Simulation summary

[MACE-MPA-0 (machine-learned potential)] Nb2Ti3C2N3 (space group R3m): mean atomic volume = 10.3 Å³ per atom
[DFT-r2SCAN] MoTiCaO6 (space group P312): formation enthalpy = -2.89 eV atom⁻¹
[DFT-PBE] Ni3Fe2Mn (space group P4/mmm), (001) in-plane biaxial strain of +1%: calculated band gap Eg = 0.00 eV
[DFT-PBE] MoW2O9 (space group Cmmm), under uniaxial strain of +1.6% in the [001] direction, other dimensions fixed: ⟨dNN⟩ = 1.923 Å, min. Mo–1NN distance = 1.912 Å, distance from Mo to its farthest first-shell neighbor = 1.945 Å
[DFT-r2SCAN] Co2Ni (space group Cm), +3% uniaxial strain along [001], other dimensions held: net spin moment = 1.46 Bohr magnetons per atom
[HSE06@PBE] WSnO5 (space group Pm): calculated band gap Eg = 2.25 eV
[PBEsol+U] rhombohedral FeBiO3 (space group R3c), under an applied pressure of 15 GPa: electron effective mass m* = 1.02 mₑ
[PBE+D3(BJ)] trigonal Te (space group P3_121), (0001) in-plane biaxial strain of +2% (remark: without LO-TO splitting): top zone-centre optical mode = 128 cm⁻¹ [measured: unstrained Te (crystalline tellurium (helical chains), P3121): highest zone-centre phonon 144 cm⁻¹ (Raman spectroscopy)]
[DFT-PBE] Ga2AlPSb2 (space group P3m1): formation enthalpy = -0.19 eV atom⁻¹
[DFT-r2SCAN] B2 AlCo: mean atomic volume = 11.2 Å³ per atom
[rev-vdW-DF2] WSe2 (space group P6_3/mmc), keeping the WS2 lattice: bulk modulus K = 116 GPa [measured: unstrained WSe2 (P63/mmc): bulk modulus 72 GPa]
[DFT-PBE] ordered W0.5Mo0.5O3 (space group P4mm), (001) in-plane biaxial strain of -0.5% (remark: without LO-TO splitting): top zone-centre optical mode = 1001 cm⁻¹
[GLLB-SC] MgCdSe2 (space group P3m1), on the lattice of MgZnSe2: calculated minimum direct band gap = 3.126 eV
[PBEsol+D3(BJ)] LaB6 (space group Pm-3m), -0.75% uniaxial strain along [001]: mean atomic volume = 9.8 Å³ per atom [measured: unstrained LaB6 (Pm-3m): volume 10.26 Å³/atom (diffraction)]
[revPBE] Cu2PF (space group P-4m2): formation enthalpy = -0.41 eV atom⁻¹
[PET-OMAD-S (machine-learned potential)] Ga2BP3 (space group Cc): lowest q = 0 optical phonon frequency ν_opt (minus sign if imaginary) = 94.50 cm⁻¹
[DFT (LDA)] ordered Sn0.5Ge0.5Se0.25Te0.75 (space group Pm), [100] axis strained uniaxially by -2.25% (remark: doubtful: the gap is so narrow that the bands may be crossed or inverted): calculated band gap Eg = 0.13 eV
[PET-OMat-S (machine-learned potential)] Al2GaN2As (space group P2_1): mean atomic volume = 14.2 Å³ per atom
[PET-OMat-S (machine-learned potential)] Au3K3Sb2 (space group R-3m), [0001] axis strained uniaxially by -1.5%: lowest q = 0 optical phonon frequency ν_opt (minus sign if imaginary) = 24.90 cm⁻¹
[DFT (LDA)] TiCa2SiO6 (space group Fm-3m), [001] axis strained uniaxially by +2.4%: E_strained − E_unstrained = 5.664 meV/atom, uniaxial stress (+ tensile, − compressive) = 7.487 GPa
[DFT-r2SCAN] CuCo3 (space group P-6m2) (remark: doubtful: it includes the strain energy of another functional's geometry): formation enthalpy = 0.07 eV atom⁻¹
[GFN1-xTB (tight binding)] GeBi4Te7 (space group P-3m1): mean atomic volume = 28.9 Å³ per atom
[DFT-PBEsol] Al4Sr (space group I4/mmm), (100) in-plane biaxial strain of +0.8%: mean atomic volume = 22.0 Å³ per atom
[DFT-PBEsol] rutile NbO2: crystal density = 5.935 g/cc, ⟨dNN⟩ = 2.012 Å, cell parameter a = 4.922 Å, unit cell dimension c = 2.885 Å, average Nb-site bond length (6 nearest neighbors) = 2.043 Å [measured: density 5.9 g/cm³ (rutile type), a = 4.84 Å (rutile)]